First-principles data

K4ZnBiAs (space group R3m) was studied in PET-OMAD-S (machine-learned potential), where its elastic constant C44 equals 0.79 GPa.

OsSnSe (space group Pmn21) was studied in DFT (PBE), where its volume equals 20.1 Å³ per atom.

Within DFT (PBE), Ga2Al3P3As2 (space group R3m) (+0.75% biaxial strain in the (0001) plane) is found to have a theoretical smallest direct gap of 1.122 eV.

Within rigid-ion Morse (force field), periclase (MgO) is found to have a longitudinal speed of sound in a polycrystal of 9.292 km/s, a transverse speed of sound in a polycrystal of 5.363 km/s and an elastic Debye temperature of 836.1 K. Experimentally, it has a longitudinal speed of sound of 9.771 km/s (polycrystal, 99.95% dense, 295 K, ultrasonic interferometry), a transverse speed of sound of 6.01 km/s (periclase) and a Debye temperature of 945 K (300 K, from elastic constants).

Within PBE0, Li4TiCO6 (space group C2) is found to have a theoretical smallest direct gap of 6.897 eV.

α-Fe was studied in DFT (PBEsol) (remark: doubtful), where its density equals 8.430 g/cm³. In experiments on it, the density is 7.86 g/cm³ (bc cubic, 293 K).

KIF4 (space group I4/mcm) was studied in r2SCAN meta-GGA, where its density equals 3.560 g/cm³ and its lattice constant a equals 6.308 Å.

rock salt SnSe (space group Fm-3m) was studied in r2SCAN+rVV10, where its energy relative to the Cmcm structure equals 21.79 meV/atom.

Within PBE+D3(BJ), GeSiO4 (space group Ima2) is found to have a theoretical smallest direct gap of 3.886 eV.

AsCl3 (space group P212121) was studied in r2SCAN+D3(BJ), where its lattice constant a equals 4.149 Å, its lattice constant b equals 9.408 Å, its lattice constant c equals 11.32 Å, its density equals 2.725 g/cm³, its mean distance to the nearest neighbour equals 2.191 Å and its shortest distance from Cl to its first shell of neighbours equals 2.189 Å. When AsCl3 (P212121) is measured, a = 4.296 Å (221 K, X-ray diffraction, on the paper's own axes).

Within PBE+D3(BJ), SnTiN2Cl2 (space group Pmm2) (remark: doubtful) is found to have a mean electron mass of 0.79 electron masses.

FeMn3Zn4 (space group P4/mmm) was studied in PBE+rVV10L, where its density of states within about 0.2 eV of the Fermi level equals 0.628 states/eV per atom, its spin polarisation near the Fermi level equals -34.90 % and its largest spin moment on one atom equals 2.836 μB.

Within PBE+D3(BJ), alpha-quartz SiO2 (-1.5% biaxial strain in the (0001) plane, other dimensions held) is found to have a mean electron mass of 0.49 electron masses. When SiO2 (amorphous) is measured, the electron mass is 0.5 m_e (film, tunnelling effective mass, thermally grown thin oxide, Fowler-Nordheim tunnelling).

Within DFT-LDA, Y2InGaO6 (space group P-6m2) is found to have a mean electron mass of 0.36 electron masses.

CdHgSeTe (space group Pmm2) was studied in r2SCAN meta-GGA, where its energy of formation equals -0.42 eV per atom.

Within PET-OMat-S (machine-learned potential), Si3CGe2 (space group P3m1) is found to have an elastic constant C44 of 52.93 GPa.

WMoGe2Si2 (space group C2/m) (-1.5% biaxial strain in the (010) plane) was studied in PET-OMAD-S (machine-learned potential), where its volume equals 13.8 Å³ per atom.

BiSbAs2O8 (space group Pm) was studied in rVV10, where its transverse speed of sound in a polycrystal equals 2.178 km/s and its elastic Debye temperature equals 291.9 K.

cubic SrTiO3 (space group Pm-3m) was studied in DFT (PBEsol), where its volume equals 11.8 Å³ per atom. Experiment gives it a volume of 11.85 Å³/atom (diffraction).

Within DFT (PBE), Li5VP2O9 (space group I4/mcm) (+0.5% biaxial strain in the (100) plane) is found to have a lattice constant c of 7.922 Å, a density of 2.821 g/cm³, a mean distance to the nearest neighbour of 1.721 Å, a shortest distance from P to its first shell of neighbours of 1.547 Å, a longest distance from P to its first shell of neighbours of 1.568 Å and a strain normal to the (100) plane of -0.301 %.

Within PBE+D3(BJ), SnSSe (space group P3m1) (on the lattice of GeSSe) is found to have a shear modulus (Hill average) of 32.81 GPa, a Young's modulus (Hill average) of 85.64 GPa, an elastic constant C12 of 63.86 GPa, an elastic constant C13 of 34.75 GPa and an elastic constant C33 of 83.81 GPa.

TaNbC2 (space group P-6) was studied in DFT (PBEsol), where its density equals 10.37 g/cm³, its mean distance to the nearest neighbour equals 2.155 Å, its lattice constant a equals 5.246 Å, its lattice constant c equals 6.005 Å and its mean distance from the C site to its 5 nearest neighbours equals 2.178 Å.

Within MACE-MPA-0 (machine-learned potential), Sr3SiSe (space group P3m1) is found to have a lowest optical phonon at the zone centre (negative if imaginary) of 38.51 cm⁻¹.

Pb3SnTi2O9 (space group P4mm) (-1.5% biaxial strain in the (001) plane, other dimensions held) was studied in HSE03, where its theoretical smallest direct gap equals 3.159 eV.

Within MACE-MPA-0 (machine-learned potential), LiBaGaP2 (space group I-4m2) (-2% uniaxial strain along [001]) is found to have an energy relative to the unstrained cell of 1.726 meV/atom and a uniaxial stress, positive in tension of -1.238 GPa.

Within DFT (PBEsol), ScBi2FeO6 (space group R3) (+2% biaxial strain in the (0001) plane) (remark: not the ground state) is found to have a lattice constant a of 5.754 Å, a lattice constant c of 13.86 Å, a density of 7.709 g/cm³, a mean distance to the nearest neighbour of 2.066 Å, a shortest distance from Fe to its first shell of neighbours of 1.967 Å and a longest distance from Fe to its first shell of neighbours of 2.171 Å.

Within SevenNet-l3i5 (machine-learned potential), HfNbO4 (space group Pc) (remark: without LO-TO splitting) is found to have a top optical phonon of 637 cm⁻¹.

Within HSE06 hybrid DFT, ScInGa2O6 (space group P-3m1) is found to have a theoretical band gap of 3.81 eV.

Within DFT (PBEsol), NbZrSi2O8 (space group I-4m2) (-1.5% biaxial strain in the (110) plane) is found to have a strain normal to the (110) plane of 1.980 %.

In2SeS (space group P63mc) was studied in PBE+D3(BJ), where its bulk modulus equals 28 GPa.

wurtzite HgTe (+2.4% biaxial strain in the (11-20) plane, other dimensions held) was studied in SevenNet-l3i5 (machine-learned potential), where its energy relative to the unstrained cell equals 9.635 meV/atom and its mean in-plane stress, positive in tension equals 1.655 GPa.

Within DFT (PBE), PbHgTe2 (space group P3m1) is found to have a theoretical band gap of 0.33 eV.